Compound & Symmetry & Case & Method & Remark & Result & observed \\
\hline
Cr₂NiAu & P4/mmm & +2.4% [110] uniaxial strain, lateral dimensions fixed & DFT-PBEsol & - & net magnetic moment μ 0.00 μB/atom & - \\
FeMn₃Ni₃ & R3m & [0001] axis strained uniaxially by -1.6% & DFT-r2SCAN & - & volume 10.3 Å³ per atom & - \\
Co₂MnGa & P4/mmm & initial space group P4/mmm, form 1 & r2SCAN-L & - & calculated energy band gap 0.00 eV & Co2MnGa (Fm-3m): band gap = 0 eV (a metal, no gap) \\
Pd₃Ir & P6₃/mmc & - & r2SCAN-L & - & density of states within about 0.2 eV of the Fermi energy 1.843 states/eV per atom & - \\
Si₂SO₃ & C2 & C2 configuration, 54% heteroatomic pairs & DFT-HSE06 & - & volume 17.0 Å³ per atom & - \\
Mn₃Ir & I4/mmm & (001) in-plane biaxial strain of -1.2% & DFT-PBEsol & - & density of states within about 0.2 eV of the Fermi energy 1.391 states/eV per atom; spin polarization ratio near the Fermi energy 5.35 %; largest local spin magnetic moment μ_spin 0.467 Bohr magnetons; strain-induced change in total energy 5.148 meV per atom; mean in-plane stress (negative in compression) -5.867 GPa & unstrained Mn3Ir (L12 (AuCu3 type), Pm-3m): ordered moment = 2.6 μB (for Mn) \\
chalcopyrite CdGeAs₂ & - & (100) in-plane biaxial strain of -1.2% & DFT-HSE06 & - & calculated energy band gap 0.51 eV & unstrained CdGeAs2 (I-42d): band gap = 0.52 eV (298 K) \\
Ag3AsO4 & R3c & - & GW (G0W0 from HSE06) & - & calculated energy band gap 1.80 eV & Ag3AsO4 (P-43n): band gap = 1.6 eV (powder) \\
TaNb2W4Cr & R-3m & - & DFT-PBEsol & - & formation enthalpy 0.00 eV atom⁻¹ & - \\
NS & P2₁/c & - & AK13 & - & calculated energy band gap 2.82 eV & - \\
Zr₄PtIn₂Ga & I4mm & - & r2SCAN+SOC & doubtful: it includes the strain energy of another functional's geometry & total energy with respect to the I4/mmm-ordered phase -0.504 meV per atom & - \\
C₂₀H₂₀S₂ & P-1 & at p = 2 GPa & SCC-DFTB+LJ (tight binding) & doubtful & hole eff. mass (directional harmonic avg.) 7.894 m_0 & - \\
MnCu₄ZnInGa & P4/mmm & - & TM & - & calculated energy band gap 0.00 eV & - \\
MoRh & P4/mmm & (001) in-plane biaxial strain of -1.6% & DFT-PBEsol & - & volume 14.0 Å³ per atom & - \\
MnFe₆ & C2/m & +3% [010] uniaxial strain, lateral dimensions fixed & DFT-r2SCAN & not the ground state; doubtful: it relaxed to a cell whose proportions differ from the given one's by over 8% & density of states within about 0.2 eV of the Fermi energy 0.804 states/eV per atom; spin polarization ratio near the Fermi energy -64.75 %; largest local spin magnetic moment μ_spin 3.563 Bohr magnetons; strain-induced change in total energy 8.545 meV per atom; uniaxial stress (tension positive) 7.126 GPa & - \\
BaPbTa₂O₆ & P4/mmm & (001) in-plane biaxial strain of +2% & DFT-r2SCAN & - & volume 13.9 Å³ per atom & - \\